First-principles data

Calculations on Ca3PBi in P-6m2 (lattice fixed to that of Sr3PBi) with r2SCAN yield a computed E_gap of 0.32 eV. Calculations on AuTeI in P21/c with PBE0@PBE yield a computed E_gap of 1.90 eV. In the lab, AuTeI (P21/c) shows an optical gap of 0.9 eV (approximate value, spectral reflectance). With LDA, we obtain for SrGeO3 in R32 a computed E_gap of 1.15 eV. Experiment gives SrGeO3 (cubic perovskite, Pm-3m) a band gap of 2.7 eV. Calculations on ordered Hf0.5Zr0.5N in P-6m2 (-3.6% biaxial strain parallel to (0001)) with PBEsol yield a computed E_gap of 0.00 eV. With HSE06@PBE, we obtain for CsCl-type KBr (pressurized to 8 GPa) a computed E_gap of 6.28 eV. Experiment gives KBr (Fm-3m) at ambient pressure a band gap of 7.4 eV. With LDA, we obtain for MoHfSi in Pnma (+3% biaxial strain parallel to (001)) a computed E_gap of 0.00 eV. With LDA, we obtain for BaMnAsBi in I-4m2 (on the lattice of BaMnSbBi) a computed E_gap of 0.00 eV. Calculations on NbHf2Sr3O9 in P4/mmm with WC yield a computed E_gap of 0.00 eV. Calculations on LaIr3 in R-3m (-1.6% biaxial strain in the (0001) plane) with PBEsol yield a computed E_gap of 0.00 eV. When unstrained LaIr3 (R-3m) is measured, the band gap is 0 eV (a metal, no gap). Calculations on Sc2GaN3 in P-3m1 with GW (G0W0@PBEsol) yield a computed E_gap of 1.82 eV. Calculations on CdAl2SnSb4 in Cm with PBE yield a computed E_gap of 0.00 eV. Calculations on In2GaAlO6 in P-6m2 (+2% biaxial strain in the (11-20) plane) with HSE06@PBE yield a computed E_gap of 3.25 eV. With r2SCAN, we obtain for Ge2ZrTiO6 in I4mm (pressurized to 15 GPa) a computed E_gap of 1.70 eV. Calculations on a sheet of ZrTe2 with HSE06 yield a computed E_gap of 0.00 eV. With RPBE, we obtain for SnPbSi2Ge4 in Fmm2 (-4.5% biaxial strain in the (001) plane) a computed E_gap of 0.00 eV. Calculations on Ti3ZrSi3Ge in Pm (biaxially strained by +1.5% in the (010) plane, cell otherwise fixed) with PBEsol yield a computed E_gap of 0.00 eV. Calculations on CdZnPt2F12 in P-1 (-3% biaxial strain in the (001) plane) with HSE06@PBE yield a computed E_gap of 4.10 eV. Calculations on a two-dimensional (2D) nanosheet of Pt3SSe2Te3 with rSCAN yield a computed E_gap of 0.00 eV. Calculations on Cr2NbC3 in P-62m (pressurized to 10 GPa) with r2SCAN yield a computed E_gap of 0.00 eV. Calculations on ordered W0.5Mo0.5O3 in P4mm (+1.5% biaxial strain parallel to (001)) with HSE06@PBE yield a computed E_gap of 1.75 eV. With PBE, we obtain for GeSi2N4 in P21/m (-0.5% uniaxial strain along [001]) a computed E_gap of 3.53 eV. Calculations on RuBiO3 in R3c (+4.5% [0001]/[1-100] shear strain) with LAK yield a computed E_gap of 0.00 eV. With MS2, we obtain for Ag in R-3m (pressurized to 8 GPa) a computed E_gap of 0.00 eV. Experimentally, Ag (Fm-3m) at ambient pressure has a band gap of 0 eV (a metal, no gap). Calculations on BaPb2Sn3O9 in P4/mmm with optB88-vdW yield a computed E_gap of 0.28 eV.